Simulation summary

Formula, Symmetry, System, lab value, Method, Formation energy [eV per atom]
Ba2ScRuO6, "Fm-3m, #225", -, -, r2SCAN+rVV10, -2.85
monoclinic sodium nickelate, -, -, -, r2SCAN+U, -1.36
Y36Ir12CO12, "P1, #1", NSP calculation, -, r2SCAN, -1.66
stannite Cu2HgGeTe4, -, -, -, r2SCAN, -0.15
yttrium indium oxide (YInO3), "R-3, #148", -, -, r2SCAN, -2.81
Pd15PtSn4, "P4/mmm, #123", -, -, r2SCAN, -0.40
Rb3Br2Cl, "I4/mmm, #139", -, -, r2SCAN+rVV10, -2.07
Co3Pt5, "Cmmm, #65", -, -, r2SCAN, -0.13
Zn3In2Se6, "Cm, #8", -, -, r2SCAN+rVV10, -0.75
GeSiSe4, I-4, -, -, r2SCAN, -0.41
chalcopyrite-type CuPN2, -, -, -, rev-vdW-DF2, -0.23
Ho6FeSb2, "P-62m, #189", -, -, r2SCAN, -0.64
Th2S3-type titanium sesquioxide, -, -, "Ti2O3 (R-3c): formation enthalpy = -1521 kJ/mol (298 K, Kubaschewski thermochemical tables)", HSE06, -3.01
CuAl2-type chromium diantimonide, -, NSP calculation, -, r2SCAN, 0.38
Ni7RhSi8, P-1, -, -, r2SCAN, -0.52
ScZn2Ge2, "P-3m1, #164", -, -, r2SCAN, -0.34
NpAl4, Imma, -, -, r2SCAN, -0.32
MnIn17Al18P36, "Pm, #6", -, -, r2SCANh, -0.56
Sc2CoAgSn2, "Pmc2_1, #26", -, -, r2SCAN+rVV10, -0.45
Lu3S4, I4/mmm, -, -, r2SCAN, -2.25
CaB2C6, Fmm2, -, -, r2SCAN+rVV10, -0.20
Cs3OCl, "Pnma, #62", -, -, r2SCAN, -1.59
Sr2PdTl3, "Cm, #8", -, -, r2SCAN, -0.51
Sc2InTe4, "Cmcm, #63", -, -, r2SCAN, -1.07
La2TeI2, R-3m, -, -, r2SCAN+D4, -1.75
BaNb2O6, Pmma, -, -, r2SCAN, -3.10
WC-type MoN, P-6m2, -, MoN (phase not stated): formation enthalpy = -70 kJ/mol, r2SCAN, -0.41
Zr2PdAl2, "Pbam, #55", NSP calculation, -, r2SCAN, -0.67
Mg4VO5, "I4/m, #87", -, -, r2SCAN, -2.81
K3AsS4, I-43m, no spin, -, HSEsol, -0.96
perovskite YGaO3, -, -, -, r2SCAN+rVV10, -3.08
LiMn2I6, "C2/m, #12", -, -, r2SCAN+rVV10, -0.80